crystal & symmetry & system & experimental value & theory & lattice constant a [Å] & lattice constant c [Å] \\
\hline
MoSe2 & P63/mmc & under -3% of biaxial strain in the (0001) plane & unstrained MoSe2 (2H hexagonal, P63/mmc): a = 3.288, c = 12.925 Å (powder, 300 K, X-ray pair distribution function refinement) & PBE+D3(BJ) & 3.180 & 12.88 \\
hexagonal ordered Ta$_{0.5}$Nb$_{0.5}$C & P$\bar{6}$m2, #187 & - & - & GGA-PBEsol & 3.689 & 4.383 \\